Simulation summary

Crystal & Space group & Case & Functional & Remark & Result & lab value \\
\hline
AuRbF$_6$ & R$\bar{3}$, No. 148 & - & r2SCAN+D3(BJ) & - & calculated maximum gap around the Fermi energy 2.945 eV; calculated highest occupied to lowest unoccupied eigenvalue gap 2.945 eV & - \\
AlNaFr$_2$Cl$_6$ & Fm$\bar{3}$m, No. 225 & - & HISS & - & calculated maximum gap around the Fermi energy 6.278 eV; calculated highest occupied to lowest unoccupied eigenvalue gap 6.278 eV & - \\
Bi2Si3O9 & P63/m & Sr substituting for Bi, 1 in 4 & HSE & - & calculated maximum gap around the Fermi energy 3.840 eV; calculated highest occupied to lowest unoccupied eigenvalue gap 1.077 eV; total spin moment per cell 1 Bohr magnetons; largest atomic spin magnetic moment 0.163 Bohr magnetons & - \\
Sn$_2$HfGeO$_8$ & P$\bar{4}$m2, No. 115 & - & DD-PBE0 & - & calculated maximum gap around the Fermi energy 3.985 eV; calculated highest occupied to lowest unoccupied eigenvalue gap 3.985 eV & - \\
Cu$_2$BaO$_2$ & I4$_1$/amd, No. 141 & B at the Cu position, sublattice concentration 1/12 & r²SCAN & - & calculated maximum gap around the Fermi energy 1.111 eV; calculated highest occupied to lowest unoccupied eigenvalue gap 1.111 eV & - \\
In5Al3P7As & R3m & - & r²SCAN & - & calculated maximum gap around the Fermi energy 1.133 eV; calculated highest occupied to lowest unoccupied eigenvalue gap 1.133 eV & - \\
B$_2$PAs & Cm, No. 8 & S at the P position, in-plane biaxial strain of +1.2%, (10$\bar{1}$0) orientation (pseudocubic {211}), 1-in-9 substitution & HSE & - & calculated maximum gap around the Fermi energy 1.419 eV; calculated highest occupied to lowest unoccupied eigenvalue gap 0.000 eV & - \\
ordered MgS$_{0.25}$Te$_{0.75}$ & Pmm2, No. 25 & As at the S position, sublattice concentration 1/4 & DFT-LDA & - & calculated maximum gap around the Fermi energy 1.337 eV; calculated highest occupied to lowest unoccupied eigenvalue gap 0.156 eV & - \\
CdSr$_2$TeO$_6$ & C2/m, No. 12 & neutral vacancy on the O sublattice (4-fold site), 30 atoms/cell & r2SCAN+rVV10 & - & calculated maximum gap around the Fermi energy 2.045 eV; calculated highest occupied to lowest unoccupied eigenvalue gap 2.045 eV & undoped CdSr2TeO6 (P21/c): band gap = 3.8 eV (powder, diffuse reflectance) \\
KC & I41/acd & Si substituting for C, 1 in 16 & N12 & - & calculated maximum gap around the Fermi energy 2.384 eV; calculated highest occupied to lowest unoccupied eigenvalue gap 2.384 eV & - \\
HgCd$_2$S$_3$ & P3m1, No. 156 & - & r²SCAN & - & calculated maximum gap around the Fermi energy 0.747 eV; calculated highest occupied to lowest unoccupied eigenvalue gap 0.747 eV & - \\
SrAl4O7 & C2/c & V substituting for Sr, 1 in 4 & r2SCAN+rVV10 & doubtful & calculated maximum gap around the Fermi energy 2.074 eV & SrAl4O7 (C2/c): optical gap = 5.11 eV (powder, doped with 15% Dy3+, combustion synthesis, UV absorption) \\
2H-WSe2 & P63/mmc & Pt substituting for W, 12.5% Pt & DD-r2SCANH & - & calculated maximum gap around the Fermi energy 0.723 eV; calculated highest occupied to lowest unoccupied eigenvalue gap 0.723 eV & undoped WSe2 (2H, P63/mmc): band gap = 1.2 eV \\
cadmium silicon diphosphide chalcopyrite & - & - & SCAN+rVV10 & - & calculated maximum gap around the Fermi energy 1.584 eV; calculated highest occupied to lowest unoccupied eigenvalue gap 1.584 eV & band gap = 2.2 eV \\
CdAg$_2$SiS$_4$ & Pmn2$_1$, No. 31 & Pt at the Cd position, sublattice concentration 1/4 & sX-LDA & - & calculated maximum gap around the Fermi energy 0.877 eV; calculated highest occupied to lowest unoccupied eigenvalue gap 0.877 eV & undoped CdAg2SiS4 (Pmn21): band gap = 2.56 eV (powder, diffuse reflectance) \\
zirconium trisulphide & P2$_1$/m, No. 11 & Co at the Zr position, sublattice concentration 1/8 & HSE & doubtful & calculated maximum gap around the Fermi energy 0.759 eV & undoped ZrS3 (monoclinic, P21/m): optical gap = 2.17 eV (single crystal, optical transmission) \\
Cd4SSeTe2 & I-42m & As substituting for S, 1 in 4 & SOGGA & - & calculated maximum gap around the Fermi energy 0.353 eV; calculated highest occupied to lowest unoccupied eigenvalue gap 0.000 eV & - \\
cubic perovskite potassium tantalum oxide & - & - & GAM & - & calculated maximum gap around the Fermi energy 2.140 eV; calculated highest occupied to lowest unoccupied eigenvalue gap 2.140 eV & band gap = 3.6 eV (perovskite) \\
Mo$_4$WS$_4$Se$_6$ & - & Br at the Se position (site 1 of 6) in a sheet, sublattice concentration 1/12 & HSE & - & calculated maximum gap around the Fermi energy 1.348 eV; calculated highest occupied to lowest unoccupied eigenvalue gap 0.000 eV & - \\
sodium metathioborate & R$\bar{3}$c, No. 167 & Te at the S position (2-fold site), sublattice concentration 1/24 & r2SCAN+D3(BJ)-ATM & - & calculated maximum gap around the Fermi energy 2.665 eV; calculated highest occupied to lowest unoccupied eigenvalue gap 2.665 eV & - \\
SrBi2ZrO6 & R3 & neutral Bi-on-Sr antisite, 40-atom cell & r2SCAN+D3(BJ) & - & calculated maximum gap around the Fermi energy 1.532 eV; calculated highest occupied to lowest unoccupied eigenvalue gap 0.852 eV & - \\
Zn$_5$MgS$_3$Se$_3$ & Cm, No. 8 & neutral vacancy on the S sublattice (next to 4 Zn), 36 atoms/cell & HSE & - & calculated maximum gap around the Fermi energy 2.516 eV; calculated highest occupied to lowest unoccupied eigenvalue gap 2.516 eV & - \\
SnLa$_2$I$_2$ & P$\bar{3}$m1, No. 164 & neutral interstitial Ar, 35 atoms/cell & HSE06+D3(BJ) & - & calculated maximum gap around the Fermi energy 0.443 eV; calculated highest occupied to lowest unoccupied eigenvalue gap 0.443 eV & - \\
potassium metaantimonate & Fd$\bar{3}$m, No. 227 & - & HSE & - & calculated maximum gap around the Fermi energy 3.059 eV; calculated highest occupied to lowest unoccupied eigenvalue gap 3.059 eV & - \\
Ga$_7$Te$_{10}$ & R32, No. 155 & Mn at the Ga position (site 1 of 3), sublattice concentration 1/14 & PBEsol0 & - & calculated maximum gap around the Fermi energy 1.243 eV; total spin moment per cell 6 Bohr magnetons; largest atomic spin magnetic moment 4.465 Bohr magnetons & - \\
VMgO$_3$ & Cmcm, No. 63 & Ni at the vanadium position, sublattice concentration 1/6 & vdW-DF & doubtful: the moment doesn't fit the electron count, so bands are partly filled on this k-mesh & calculated maximum gap around the Fermi energy 0.437 eV; calculated highest occupied to lowest unoccupied eigenvalue gap 0.000 eV & - \\
Sn$_4$SrSe$_5$ & C2/m, No. 12 & Sb at the Se position (site 2 of 3), sublattice concentration 1/15 & HSE & doubtful: the cells may differ in a second way, such as a distortion that only some of them made, so their differences needn't come from the stated change & calculated maximum gap around the Fermi energy 0.457 eV & - \\
TlLiSe$_2$ & I$\bar{4}$2d, No. 122 & Ga at the Tl position, sublattice concentration 1/8 & HSE & - & calculated maximum gap around the Fermi energy 1.749 eV; calculated highest occupied to lowest unoccupied eigenvalue gap 1.749 eV & - \\
LiCa3SbO6 & R-3c & Zn substituting for Ca, 1 in 12 & r2SCAN+D3(BJ)-ATM & - & calculated maximum gap around the Fermi energy 4.061 eV; calculated highest occupied to lowest unoccupied eigenvalue gap 4.061 eV & - \\
Zn$_7$SSe$_6$ & Imm2, No. 44 & neutral native Zn interstitial, 28 atoms/cell & optB88-vdW & - & calculated maximum gap around the Fermi energy 0.837 eV; calculated highest occupied to lowest unoccupied eigenvalue gap 0.625 eV & - \\
Al$_4$Ga$_4$Te$_3$Se$_5$ & P3m1, No. 156 & - & MS0 & - & calculated maximum gap around the Fermi energy 0.933 eV; calculated highest occupied to lowest unoccupied eigenvalue gap 0.933 eV & - \\
PbCs$_2$SbH & P2$_1$/m, No. 11 & - & HSE & - & calculated maximum gap around the Fermi energy 0.754 eV; calculated highest occupied to lowest unoccupied eigenvalue gap 0.754 eV & - \\